First-principles data

At the HSE06 hybrid DFT level, trigonal Be4SrO5 (P321) shows a calculated band gap of 5.79 eV.
At the r²SCAN+rVV10 level, LiGdHg7Zn7Se8S8 (Cm) shows a Young's modulus of 44 GPa.
According to r2SCAN meta-GGA, Ba2RhPd (P-3m1) has a net moment of 0.00 μB/atom.
According to r²SCAN+rVV10, the (1 1 1) facet of orthorhombic PdSr2O3 (Pmm2) (remark: may be polar) has a surface energy of 1.29 J/m2.
At the r2SCAN meta-GGA level, RuSiAsP (Pnma) shows a density of 6.00 g/cm³, an energy above competing phases of 50 meV/atom and a cohesive energy of 4.74 eV/atom.
According to r2SCAN meta-GGA, monoclinic SnTiHf2O8 (P2) has a net moment of 0.00 μB/atom.
At the r2SCAN meta-GGA level, orthorhombic Al3GaFe4 (Cmmm) shows a bulk modulus of 126 GPa.
According to r²SCAN+rVV10, a neutral Zr vacancy in Zr15Ag2Hg2Sb (R-3m) (Zr-rich) has a defect formation energy of 1.94 eV.
At the r²SCAN+U+rVV10 level, triclinic Mn2PbO5 (P-1) shows a volume of 12.9 Å³/atom.
According to r2SCAN meta-GGA, triclinic Na3Ge3TaSi2O14 (P1) has an energy of formation of -2.39 eV/atom.
At the RPBE level, the (041) surface of Co5Si3 (Pbam) (slab: large) shows an adsorption energy of H by RPBE of -0.61 eV.
Measurements on IrS2 (Pnma) find a volume of 16.54 Å³/atom (diffraction). According to optB86b-vdW, trigonal IrS2 (P-3m1) has a volume of 17.2 Å³/atom.